r2SCAN+U run on copper magnesium oxide Cu5MgO8 (space group I-4m2) finished: calculated smallest valence-to-conduction band separation at the same k-point = 0.98 eV
HSE06 run on rocksalt YN (space group Fm-3m) finished: calculated smallest valence-to-conduction band separation at the same k-point = 1.54 eV, calculated band gap including spin-orbit coupling = 1.06 eV, mass per unit volume = 5.87 g/cc, E_hull (compound itself excluded from the hull) = -306 meV atom⁻¹ [experiment: smallest direct gap = 1.45 eV (powder, optical absorption edge), band gap = 1.5 eV, density = 5.89 g/cm³ (X-ray density)]
HSE06 run on bismuth indium tantalum oxide BiInTa2O8 (space group P2/c) finished: calculated smallest valence-to-conduction band separation at the same k-point = 4.75 eV, calculated band gap including spin-orbit coupling = 4.16 eV
HSE06 run on Hf2ZrN4 (space group Pnma) finished: calculated smallest valence-to-conduction band separation at the same k-point = 0.60 eV, calculated band gap including spin-orbit coupling = 0.60 eV
HSE06 run on Al2SiTe (space group Pna21) finished: calculated smallest valence-to-conduction band separation at the same k-point = 1.63 eV
r2SCANh run on lithium lanthanum titanium oxide LiLa3Ti2O9 (space group P21/c) finished: calculated smallest valence-to-conduction band separation at the same k-point = 4.11 eV, calculated band gap including spin-orbit coupling = 4.11 eV, mass per unit volume = 6.05 g/cc, E_hull (compound itself excluded from the hull) = -4 meV atom⁻¹
r2SCAN+rVV10 run on zinc vanadium oxide Zn2VO4 (space group Imma) finished: calculated smallest valence-to-conduction band separation at the same k-point = 0.77 eV
HSE06+D3 run on barium hafnium sulfide Ba2HfS4 (space group I4/mmm) finished: calculated smallest valence-to-conduction band separation at the same k-point = 1.68 eV, mass per unit volume = 5.21 g/cc, E_hull (compound itself excluded from the hull) = 17 meV atom⁻¹
HSE06 run on Zn2SnSiSb4 (space group I-4) finished: calculated smallest valence-to-conduction band separation at the same k-point = 0.91 eV
r2SCANh run on Zn3TeSe2 (space group Cc) finished: calculated smallest valence-to-conduction band separation at the same k-point = 2.29 eV, calculated band gap including spin-orbit coupling = 2.12 eV, mass per unit volume = 5.43 g/cc, E_hull (compound itself excluded from the hull) = 16 meV atom⁻¹
r²SCAN run on LaBiO2I2 (space group P4mm) finished: calculated smallest valence-to-conduction band separation at the same k-point = 2.31 eV
HSE06 run on silver cadmium indium sulfide AgCd2InS4 (space group Cm) finished: calculated smallest valence-to-conduction band separation at the same k-point = 1.26 eV
HSE06 run on Ba2Ca2Sb2O (space group I4/mmm) finished: calculated smallest valence-to-conduction band separation at the same k-point = 0.98 eV, mass per unit volume = 4.79 g/cc, E_hull (compound itself excluded from the hull) = -45 meV atom⁻¹
HSE06 run on silver indium aluminum selenide Ag2InAlSe4 (space group I-4) finished: calculated smallest valence-to-conduction band separation at the same k-point = 1.58 eV
HSE06 run on thorium tantalum oxide ThTa2O7 (space group Imma) finished: calculated smallest valence-to-conduction band separation at the same k-point = 3.97 eV
HSE06 run on bismuth indium sulfide BiInS2 (space group P21/m) finished: calculated smallest valence-to-conduction band separation at the same k-point = 0.25 eV